crystal; space group; system; observed; functional; remark; result
HgSn3SbAs; P21/m; -; -; r2SCAN+rVV10; -; magnetic moment 0.00 μB/atom
ThZr2O6; P-31m; -; -; DFT (r2SCAN); -; "shear modulus 71 GPa; Young's modulus 187 GPa"
LaAcGaN3; C2/c; (010) surface; -; HSE06, as a correction to r2SCAN+rVV10; about 1.3 eV more on a face of like energy; "ionisation energy by HSE06 at the most stable face 2.52 eV; electron affinity by HSE06 -0.14 eV"
CaF2; P42/mnm; -; CaF2 (Fm-3m): volume = 13.59 Å³/atom (diffraction); DFT (r2SCAN); -; volume 15.8 Å³/atom
Rb2Y3BO4N2; R-3m; -; -; DFT (r2SCAN); -; bulk modulus 93 GPa
ScZr3N4; Pm-3m; (100) surface, slab: large; -; RPBE; -; adsorption energy of H by RPBE -0.11 eV
Ni5Sn12; P4/mmm; -; -; DFT (r2SCAN); -; formation energy -0.09 eV/atom
Pb7GdTh7CmCl48; P3; -; -; r2SCAN+rVV10; -; bulk modulus 20 GPa